Calculated properties

SiPN3 (space group Cc, No. 9), neutral vacant silicon site by r2SCAN+rVV10 => ΔM_tot per vacancy 0.00 μB
VW4Mo4 (space group Fmmm) by r²SCAN => bulk modulus 287 GPa
Sc2PbS4 (space group Pnma, No. 62) by r²SCAN => calculated bandgap 1.9 eV
NaNb3O8 (space group Pmmn) by r²SCAN => cell volume per atom 14 Å³ per atom [observed: volume 14.05 Å³/atom (diffraction)]
Sn16CdSr15O48 (space group I-42m, No. 121) by HSE06 => calculated band gap in the presence of spin-orbit coupling 3.48 eV, density 6.47 g/cm^3, E_compound − E_competing phases 9 meV per atom
DyPoBr (space group Pmmn, No. 59) by r2SCAN+rVV10 => cell volume per atom 36 Å³ per atom
RuHfP (space group P-62m, No. 189), spin polarization neglected by r²SCAN => formation energy per atom -1.1 eV atom⁻¹
calcite-type ScBO3 by r²SCAN => bulk modulus 176 GPa [observed: bulk modulus 166 GPa (synchrotron powder XRD in a diamond anvil cell at room temperature)]
Sc2TeS2 (space group Immm, No. 71) by r2SCAN+rVV10, without spin-orbit coupling, over all directions => electron effective mass m* 0.66 m_e
alpha-YC2 by PBEsol => G-modulus 43 GPa, modulus of elasticity in tension 116 GPa
SnCdAg2Te3S (space group Cm, No. 8) by QSGW with the vertex => vertex-corrected QSGW band gap 0.87 eV, minimum vertical gap E_g,dir at the vertex-corrected QSGW level 0.90 eV
Cu3Mo2O10H2 (space group P-1, No. 2), (12-1) surface by r2SCAN+U => E_surf 0.3 J/m^2
Ba2GeN (space group Pnma, No. 62) by r2SCAN+rVV10 => density 5.45 g/cm^3, E_compound − E_competing phases 25 meV per atom, E_coh 4.06 eV atom⁻¹, electronic density of states at the Fermi level N(E_F) 0.73 per eV per atom
Ga16Co3Gd4 (space group P4/mmm, No. 123), (111) surface by r²SCAN => E_surf 1.3 J/m^2
ordered Sb2Te1.5S1.5 (space group Cm, No. 8), (100) surface by band alignment in G0W0 (on r2SCAN's bands) (remark: from the mean of two unlike faces) => ionization energy (G0W0) 5.14 eV, EA (G0W0, most stable surface) 4.85 eV
BiNi3La3 (space group Cmcm, No. 63) by r2SCAN+rVV10 => bulk modulus 67 GPa
TiMnSm2O6 (space group P21/c, No. 14) by r2SCAN+U => surface oxygen vacancy formation energy 5.56 eV
K4OBr2 (space group I4/mmm, No. 139) by r2SCAN+rVV10 => net magnetic moment μ 0.0 Bohr magnetons per atom
Nb4N5 (space group I4/m, No. 87) by r2SCAN+rVV10 (remark: metallic, and in good metals electrons carry most of the heat) => Wiedemann–Franz estimate of the electron thermal conductivity in r2SCAN at room temperature 6.70 W m⁻¹ K⁻¹, Debye sound velocity 5.38 km s⁻¹, maximum sound velocity over all directions 9.78 km s⁻¹, slowest speed of sound in any crystal direction 4.30 km s⁻¹, acoustic impedance Z (polycrystal) 62.0 MRayl, Cahill–Watson–Pohl κ_L,min at room temperature 1.47 W m⁻¹ K⁻¹
Fe3Pd4 (space group I4/mmm) by r²SCAN => cell volume per atom 14 Å³ per atom
CaAg7P8O28 (space group C2, No. 5) by r²SCAN => cell volume per atom 13 Å³ per atom
HgNi2Zr2 (space group P4/mbm, No. 127) by r²SCAN => net magnetic moment μ 0.0 Bohr magnetons per atom
chalcopyrite ZnSiAs2 (space group I-42d, No. 122) by evGW0 from r2SCAN => evGW0 direct band gap 1.98 eV [observed: smallest direct gap 2.13 eV (chalcopyrite, 298 K)]
1:2 ordered perovskite Nb2MgBa3O9 by r²SCAN => density 6.19 g/cm^3, E_compound − E_competing phases -57 meV per atom, E_coh 6.28 eV atom⁻¹ [observed: density 6.211 g/cm³ (perovskite, theoretical density from lattice constants)]